1. trigonal intermetallic Au₂CuAl₃ [P3̄m1]: EAM (force field) (remark: doubtful: the cell is unstable against strain in DFT) C11 103.4 GPa, C12 70.49 GPa, C13 55.84 GPa, C33 122.3 GPa, C44 1.91 GPa
2. monoclinic Br₃ClH₃I₂Li₃ [Cm]: PBEsol conduction-band effective mass 0.41 m_e
3. tetragonal iridium cobalt germanide (IrCoGe₄) [P4/mmm]: PET-OMat-S (machine-learned potential) cell volume per atom 16.5 A^3/atom
4. monoclinic silver phosphide (AgP₂) [P2₁/c]: PBEsol cell volume per atom 18.3 A^3/atom; vs observed: volume 18.76 Å³/atom (diffraction)
5. trigonal Ge₃SiSn₂ [P3m1]: HSE03 density of electronic states g(E) within roughly 0.2 eV on either side of the Fermi level 0.029 states/eV per atom
6. tetragonal intermetallic Y₃Ag₂In [P4/mmm]: HSE06 (remark: doubtful: it includes the strain energy of another functional's geometry) formation enthalpy -0.45 eV/atom
7. rhombohedral aluminum tungsten oxide (Al₆WO₁₂) [R3̄], under 4 GPa: DSH calculated smallest direct gap 5.948 eV
8. tetragonal CdCl₂F₂Rb₂ [I4/mmm], under 6 GPa: AM05 cell volume per atom 20.8 A^3/atom
9. monoclinic BGa₃N₂P₂ [Pm]: rSCAN (remark: doubtful: it includes the strain energy of another functional's geometry) formation enthalpy -0.38 eV/atom
10. La2GaAl2Ge [P-6m2], -0.5% biaxial strain in the (0001) plane: PBEsol cell volume per atom 23.1 A^3/atom
11. wurtzite TeZn [P6₃mc], +1.5% (101̄0) biaxial strain: PET-MAD-S 1.6 (machine-learned potential) E(ε) − E(0) 3.754 meV/atom, ⟨σ∥⟩ (tension positive) 1.364 GPa
12. orthorhombic intermetallic SrLiIn₄Pd₂ [Immm]: PBEsol lowest zone-center optical phonon frequency (negative if imaginary) 78.02 cm^-1